According to r²SCAN, PbBiAl2O5F (space group P42/m) has a density of 7.27 g/cm³, an energy above competing phases of 88 meV/atom and a cohesive energy of 5.16 eV/atom.

According to HSE06, BeSb2 (space group C2/c) has a computed least direct gap of 0.71 eV and a computed band gap with spin-orbit coupling of 0.40 eV.

According to HSE06, SnTe (space group Pnma) has a computed band gap of 0.5 eV. When SnTe (NaCl type, Fm-3m) is measured, the band gap is 0.18 eV (300 K).

According to r²SCAN, LiHgAl3Si3O12 (001) (space group P-1) (on: cation) has an adsorption energy of H2O on a metal or metalloid ion of -0.76 eV, an adsorption energy of NH3 on a metal or metalloid ion of -1.17 eV and an adsorption energy of H2O on a metal or metalloid ion less that of NH3 of 0.41 eV.

According to r²SCAN, AgBi5Ta4O18 (010) (space group Pmc21) has a surface energy of 1.0 J/m2.

According to RPBE, the (001) surface of Mn3Pd6Pb (space group P4/mmm) has an adsorption energy of H by RPBE of -0.06 eV.

At the r²SCAN level, K2CdGeO4 (space group I-42m) shows a density of 3.98 g/cm³, an energy above competing phases of 104 meV/atom and a cohesive energy of 3.89 eV/atom.

At the r2SCAN+rVV10 level, HgZn2Be2S5 (space group P2/c) shows an energy of formation of -0.9 eV/atom.

At the RPBE level, Bi4As3Se (011) (space group Pm) shows a surface energy of 0.1 J/m2.

According to r²SCAN, VO (space group Pmmn) has an energy of formation of -2.2 eV/atom. In experiments on VO (face-centred cubic, Fm-3m), the formation enthalpy is -431.8 kJ/mol (298 K).

According to r²SCAN, Ba3MgSi2O8 (space group P-3) has a net moment of 0.0 μB/atom.

According to r²SCAN, Sr2SnGeTe4 (space group R-3m) has a density of 5.36 g/cm³, an energy above competing phases of 97 meV/atom and a cohesive energy of 3.47 eV/atom.

At the r2SCAN+U level, Li4HfTiO6 (space group C2) shows a bulk modulus of 106 GPa.

According to RPBE, the (001) surface of RuPt8 (space group P4/nmm) has an adsorption energy of H by RPBE of -0.52 eV, an adsorption energy of O by RPBE of 1.37 eV and an adsorption energy of H less that of O by RPBE of -1.89 eV.

According to r2SCAN+rVV10, CsY2AsTe2 (space group P-3m1) has a bulk modulus of 43 GPa.

At the r²SCAN level, FeRuGa6 (021) (space group Cmmm) (remark: on (021), next to Ru) shows a barrier to splitting adsorbed H2 in r2SCAN of 0.08 eV and a transition-state energy for splitting H2 in r2SCAN of -0.73 eV.

According to r²SCAN, CdSb2O6 (0001) (space group P312) (remark: may be polar) has a surface energy of 1.2 J/m2.

According to r²SCAN, Ba2MgO2I2 (space group I4/mmm) has an energy of formation of -2.5 eV/atom.

According to r²SCAN, LiNi2O4 (space group Fd-3m) (remark: the magnetic order is undecided) has a largest atomic moment of 0.49 μB, a magnetisation of 0.00 T and a size of the spin polarisation at Fermi level of 0.00 %.

At the r²SCAN level, Ta4Nb3WSi16 (space group P222) shows a net moment of 0.0 μB/atom.

At the the study of adsorption in BEEF-vdW (on RPBE's structures) level, the (110) surface of Ag8As (space group I4/mmm) (slab: large) shows a spread of the adsorption energy of COOH over BEEF-vdW's ensemble of 0.25 eV, a spread of the adsorption energy of HCOO over BEEF-vdW's ensemble of 0.24 eV and a spread of the adsorption energy of COOH less that of HCOO over BEEF-vdW's ensemble of 0.12 eV.

At the r2SCAN+rVV10 level, Ge3SiTe4 (space group Pmn21) shows a volume of 26 Å³/atom.

According to HSE06, Lu3TaO7 (space group P1) has a computed band gap of 5.1 eV.

According to r2SCAN+U, TiV19O20 (space group P-1) has a volume of 10 Å³/atom.

According to r2SCAN+rVV10, SrEr2Te4 (space group R-3m) has a bulk modulus of 29 GPa.

At the r²SCAN level, LaCuSb2 (102) (space group P4/nmm) shows a work function of 3.8 eV.

At the PBEsol level, Li3In3Rh4F24 (space group R-3) shows a volume of 12 Å³/atom.

At the r²SCAN level, Hf4Ru5Si (space group R-3m) shows a volume of 16 Å³/atom.

At the r²SCAN level, NbGaAl2 (space group I-4m2) shows an energy of formation of -0.4 eV/atom.

At the r2SCAN+U level, Ti7O9 (space group C2/m) shows a computed band gap of 0.5 eV.

At the r²SCAN level, a neutral O vacancy in AgTaO3 (space group R-3) (O-rich) shows a defect formation energy of 4.6 eV.

At the HSE06 level, β-CuGaO2 shows a computed least direct gap of 1.74 eV. In experiments on it, the optical gap is 1.47 eV (at an unstated temperature, by diffuse reflectance, on a powder).